Calculated properties

Task: estimate the DFT-PBEsol result for orthorhombic MgNa$_2$SiSe$_4$ (Fmm2).
Answer: mean atomic volume 27.3 Å^3/atom

Q: What does DFT-PBEsol give for ScTiP (P4/nmm)?
A: The mean atomic volume is 16.1 Å^3/atom.

Task: estimate the PET-MAD-S 1.6 (machine-learned potential) result for rhombohedral CaHfN$_2$ (R$\bar{3}$m).
Answer: mean atomic volume 12.9 Å^3/atom

Q: What does r²SCAN+D3(BJ) give for monoclinic ordered Hf$_{0.5}$Ti$_{0.5}$Te$_2$ (P2/m)?
A: The mean atomic volume is 28.8 Å^3/atom.

Q: What does r²SCAN+D3(BJ) give for MoVTe4 (Cm)?
A: The mean atomic volume is 24.6 Å^3/atom.

Task: estimate the DFT-PBEsol result for Sr2AuN (R3m).
Answer: mean atomic volume 23.2 Å^3/atom
In experiments on Sr2AuN (Cmcm), the volume is 23.61 Å³/atom (diffraction).

Task: estimate the DFT-PBEsol result for Lu2Sc4Zn5Si (C2/m).
Answer: mean atomic volume 18.5 Å^3/atom

Task: estimate the DFT-PBEsol result for orthorhombic Hf$_5$C$_4$N (Immm).
Answer: mean atomic volume 12.1 Å^3/atom

Task: estimate the DFT-HSE06 result for trigonal CaSn$_2$Te$_3$ (P$\bar{3}$m1).
Answer: mean atomic volume 32.6 Å^3/atom

Q: What does DFT-r2SCAN give for cubic nickel monoaluminide (P2$_1$3)?
A: The mean atomic volume is 12.0 Å^3/atom.
Experiment gives NiAl (Pm-3m) a volume of 11.96 Å³/atom (diffraction).

Q: What does r²SCAN+D3(BJ)-ATM give for trigonal RaAs$_2$O$_6$ (P$\bar{3}$1m)?
A: The mean atomic volume is 13.9 Å^3/atom.

Q: What does DFT-PBEsol give for Sc4Ni3PtCu4Sn4 (P-43m)?
A: The mean atomic volume is 15.6 Å^3/atom.

Q: What does DFT-r2SCAN give for orthorhombic ordered Cd$_{0.75}$Hg$_{0.25}$S$_{0.5}$Se$_{0.25}$Te$_{0.25}$ (Amm2)?
A: The mean atomic volume is 28.8 Å^3/atom.

Q: What does HSE03 give for tetragonal Li$_2$BeGeSe$_4$ (I$\bar{4}$)?
A: The mean atomic volume is 21.6 Å^3/atom.

Q: What does DFT-PBEsol give for cubic TiRuAl$_2$ (F$\bar{4}$3m)?
A: The mean atomic volume is 14.2 Å^3/atom.

Q: What does r²SCAN+SOC give for monoclinic ordered Sc$_4$Pt$_2$CuZn$_{0.5}$Cd$_{0.5}$ (P2/m)?
A: The mean atomic volume is 17.9 Å^3/atom.

Task: estimate the vdW-DF result for tetragonal Y$_2$NbVSe$_8$ (I$\bar{4}$).
Answer: mean atomic volume 27.8 Å^3/atom

Q: What does Stillinger-Weber (force field) give for monoclinic ordered CdS$_{0.25}$Te$_{0.75}$ (Cm)?
A: The mean atomic volume is 31.5 Å^3/atom.

Task: estimate the DFT-HSE06 result for orthorhombic GeSi$_5$ (Pmn2$_1$).
Answer: mean atomic volume 20.5 Å^3/atom

Q: What does DFT-HSE06 give for monoclinic In$_3$TiSn$_2$O$_6$ (C2/m)?
A: The mean atomic volume is 15.2 Å^3/atom.

Task: estimate the DFT-PBEsol result for monoclinic Ca$_4$Zn$_4$As$_3$PH$_4$ (Cm).
Answer: mean atomic volume 17.1 Å^3/atom

Q: What does DFT-PBEsol give for orthorhombic BaAu$_2$P$_4$ (Fddd)?
A: The mean atomic volume is 22.1 Å^3/atom.
In experiments on it, the volume is 22.54 Å³/atom (293 K, diffraction).

Task: estimate the PET-OMat-S (machine-learned potential) result for orthorhombic VWC$_2$ (Imm2).
Answer: mean atomic volume 9.9 Å^3/atom

Q: What does DFT-PBEsol give for W4Mo3 (C2/m)?
A: The mean atomic volume is 15.5 Å^3/atom.